{"formula": "Ru3Ir", "sg": "Pm-3m", "xc": "GGA-PBEsol", "ρ(300 K) [uOhm cm]": 7}
{"formula": "AlInScN3", "sg": "P3m1", "case": "biaxially strained by +2% in the (0001) plane", "xc": "r2SCAN+rVV10", "volume per atom [A^3/atom]": 11}
{"formula": "Ga3Nb3Ti3Zr2Hf", "sg": "Cmm2", "xc": "r2SCAN meta-GGA", "volume per atom [A^3/atom]": 18}
{"formula": "Ti2Si", "sg": "I4/mcm", "xc": "PET-OMat-S (machine-learned potential)", "volume per atom [A^3/atom]": 16}
{"formula": "Co2SiGe2", "sg": "P-3m1", "case": "same cell size and shape as Co2GaGe2", "xc": "r2SCAN meta-GGA", "lowest zone-centre optic mode frequency (negative when imaginary) [cm-1]": 102.1}
{"formula": "WCo5", "sg": "P-62m", "xc": "r2SCAN meta-GGA", "electronic density of states near the Fermi level (within about 0.2 eV) [states/eV per atom]": 0.958, "spin polarisation near the Fermi level [%]": -39.33, "largest single-site spin moment (m_max) [μB]": 1.550}
{"formula": "InSrBaAsO6", "sg": "F-43m", "xc": "r2SCAN meta-GGA", "volume per atom [A^3/atom]": 13}
{"formula": "SrSF6", "sg": "C2", "xc": "HSE06 hybrid DFT", "theoretical minimum direct band gap [eV]": 6.340}
{"formula": "Nb2CdO6", "sg": "C2/m", "xc": "r2SCAN meta-GGA", "remark": "doubtful", "me* [mₑ]": 1.47}
{"formula": "BaGeO3", "sg": "R-3", "case": "biaxially strained by +1% in the (11-20) plane", "xc": "GGA-PBEsol", "remark": "without LO-TO splitting", "ω_max(Γ) [cm-1]": 663}
{"formula": "Sc3Sb2Te", "sg": "P-3m1", "xc": "SevenNet-0 (machine-learned potential)", "elastic constant C44 [GPa]": 32.70, "Poisson's ratio from the Hill-averaged bulk and shear moduli": 0.331, "polycrystalline P-wave velocity [km/s]": 3.948, "transverse elastic wave velocity in the polycrystal [km/s]": 1.986, "Debye temperature ΘD from the average sound velocity [K]": 224.2}
{"formula": "WMo2", "sg": "P-1", "case": "+1.5% biaxial strain in the (010) plane", "xc": "PET-MAD-S 1.6 (machine-learned potential)", "remark": "without LO-TO splitting", "ω_max(Γ) [cm-1]": 214}
{"formula": "Zn2Pb2STe3", "sg": "Pm", "xc": "r2SCAN meta-GGA", "ΔEf [eV atom⁻¹]": -0.5}
{"formula": "B3As2Sb", "sg": "Imm2", "xc": "vdW-DF3-opt1", "remark": "doubtful: it includes the strain energy of another functional's geometry", "ΔEf [eV atom⁻¹]": 0.1}
{"formula": "NaBVO4", "sg": "I-4", "xc": "r2SCAN meta-GGA", "net spin moment [Bohr magnetons per atom]": 0.1}
{"formula": "NiPdF6", "sg": "R-3", "xc": "PBE0", "theoretical Eg [eV]": 4.4}
{"formula": "TlCaSbBr2Cl4", "sg": "C2", "case": "-1.5% uniaxial strain parallel to [001]", "xc": "HSE06 hybrid DFT", "theoretical minimum direct band gap [eV]": 3.900}
{"formula": "CsN2", "sg": "I4/mmm", "case": "same cell size and shape as CsO2", "xc": "GGA-PBEsol", "theoretical Eg [eV]": 0.0}
{"formula": "CrHfN", "sg": "P4/nmm", "xc": "r2SCAN meta-GGA", "mass per unit volume [g/cm^3]": 11.45, "mean nearest-neighbour distance [angstrom]": 2.124, "lattice parameter along the a axis [angstrom]": 3.103, "cell length c [angstrom]": 7.367, "mean Hf-site bond distance (CN = 5) [angstrom]": 2.223}
{"formula": "CuCaTeF", "sg": "P4/nmm", "xc": "HSE06 hybrid DFT", "ΔEf [eV atom⁻¹]": -2.0}
{"formula": "Li5H4F", "sg": "R-3m", "xc": "HSE06 hybrid DFT", "mass per unit volume [g/cm^3]": 1.199, "mean nearest-neighbour distance [angstrom]": 1.995, "lattice parameter along the a axis [angstrom]": 2.825, "cell length c [angstrom]": 34.70, "mean Li-site bond distance (CN = 6) [angstrom]": 2.000}
{"formula": "PtTi2W", "sg": "P4/mmm", "xc": "AM05", "electronic density of states near the Fermi level (within about 0.2 eV) [states/eV per atom]": 0.612, "mean Fermi speed [10⁵ m/s]": 3.984}
{"formula": "HfTiS3Se", "sg": "P3m1", "xc": "r2SCAN+rVV10", "mass per unit volume [g/cm^3]": 5.136, "mean nearest-neighbour distance [angstrom]": 2.503, "lattice parameter along the a axis [angstrom]": 3.562, "cell length c [angstrom]": 11.82, "mean Ti-site bond distance (CN = 6) [angstrom]": 2.505}
{"formula": "CaSr7As4", "sg": "C2/m", "xc": "SCAN+rVV10", "volume per atom [A^3/atom]": 32}
{"formula": "ScIrSn", "sg": "F-43m", "xc": "HSE06 hybrid DFT", "elastic constant C44 [GPa]": 31.34, "Poisson's ratio from the Hill-averaged bulk and shear moduli": 0.368, "polycrystalline P-wave velocity [km/s]": 4.376, "transverse elastic wave velocity in the polycrystal [km/s]": 2.000, "Debye temperature ΘD from the average sound velocity [K]": 242.7}
{"formula": "Sc4Si3", "sg": "I-43d", "xc": "HSE06 hybrid DFT", "electronic density of states near the Fermi level (within about 0.4 eV) [states/eV per atom]": 0.365}
{"formula": "RuV2NbN4", "sg": "P3m1", "xc": "r2SCAN meta-GGA", "ΔEf [eV atom⁻¹]": -0.8}
{"formula": "PtPbS", "sg": "Pca21", "xc": "r2SCAN meta-GGA", "volume per atom [A^3/atom]": 21}
{"formula": "CuInSe2", "sg": "P-4m2", "case": "-1.5% biaxial strain in the (001) plane", "xc": "GGA-PBEsol", "lowest zone-centre optic mode frequency (negative when imaginary) [cm-1]": 50.72, "orientation-averaged phonon thermal conductivity at 300 K [W/mK]": 8.193, "κ_lat ⊥ c at 300 K [W/mK]": 8.445, "lattice thermal conductivity parallel to c (300 K) [W/mK]": 7.688, "mean phonon thermal conductivity κph at 300 K, excluding phonon-isotope scattering [W/mK]": 8.282, "observed": "unstrained CuInSe2 (I-42d): thermal conductivity 0.086 W/(cm K) (273 K); unstrained CuInSe2 (chalcopyrite, I-42d): thermal conductivity 3.7 W/(m K) (300 K)"}
{"formula": "MoMgN2", "sg": "P63/mmc", "xc": "vdW-DF", "volume per atom [A^3/atom]": 10, "observed": "volume 9.68 Å³/atom (298 K, diffraction)"}
{"formula": "rhombohedral InSe", "case": "biaxially strained by -2% in the (0001) plane", "xc": "r2SCAN+D4", "total energy per atom referenced to zero strain [meV atom⁻¹]": 6.752, "average in-plane stress (tensile positive) [GPa]": -1.824}
{"formula": "Ca4PSbBr2", "sg": "P2/m", "xc": "GGA-PBEsol", "remark": "without LO-TO splitting", "ω_max(Γ) [cm-1]": 254}